Calculated properties

At the DFT-PBEsol level, AlBP$_{2}$ (P-4m2) (remark: without LO-TO splitting) shows an ω$_{max}$(Γ) of 666 cm⁻¹.
According to PET-MAD-S 1.6 (machine-learned potential), TaWMoC$_{2}$ (R3m) (remark: without LO-TO splitting) has an ω$_{max}$(Γ) of 599 cm⁻¹.
According to PET-OMat-S+D3(BJ) (machine-learned potential), YScIn$_{2}$N$_{4}$ (P4mm) (remark: without LO-TO splitting) has an ω$_{max}$(Γ) of 611 cm⁻¹.
At the PET-OMAD-S+D3(BJ) (machine-learned potential) level, CdZnS$_{2}$ (P-4m2) ((001)-plane biaxial strain: +2.4%, cell clamped out of plane) (remark: without LO-TO splitting) shows an ω$_{max}$(Γ) of 295 cm⁻¹.
At the GFN1-xTB (tight binding) level, omega-Ti (under an applied pressure of 8 GPa) (remark: without LO-TO splitting) shows an ω$_{max}$(Γ) of 306 cm⁻¹.
According to DFT-PBE, NaH (Fm-3m) (remark: without LO-TO splitting) has an ω$_{max}$(Γ) of 494 cm⁻¹. In experiments on it, the highest zone-centre phonon is 500.3 cm⁻¹ (powder, zone-centre TO phonon).
At the DFT-PBEsol level, TiSiO$_{4}$ (I-4m2) (remark: without LO-TO splitting) shows an ω$_{max}$(Γ) of 798 cm⁻¹.
At the DFT-PBEsol level, rhombohedral NaN$_{3}$ (+2% [11-20] uniaxial strain) (remark: without LO-TO splitting) shows an ω$_{max}$(Γ) of 2246 cm⁻¹.
According to SevenNet-0 (machine-learned potential), Mo$_{2}$CoNi (Pmmm) (remark: without LO-TO splitting) has an ω$_{max}$(Γ) of 219 cm⁻¹.
At the DFT-PBEsol level, B2 AuZn (+0.5% [111] uniaxial strain) (remark: without LO-TO splitting) shows an ω$_{max}$(Γ) of 145 cm⁻¹.
According to PET-OMAD-S (machine-learned potential), Ta$_{2}$NbRu$_{3}$ (P4/mmm) (remark: without LO-TO splitting) has an ω$_{max}$(Γ) of 202 cm⁻¹.
At the DFT-r2SCAN level, Cu2MoRu (P4/mmm) (remark: without LO-TO splitting) shows an ω$_{max}$(Γ) of 254 cm⁻¹.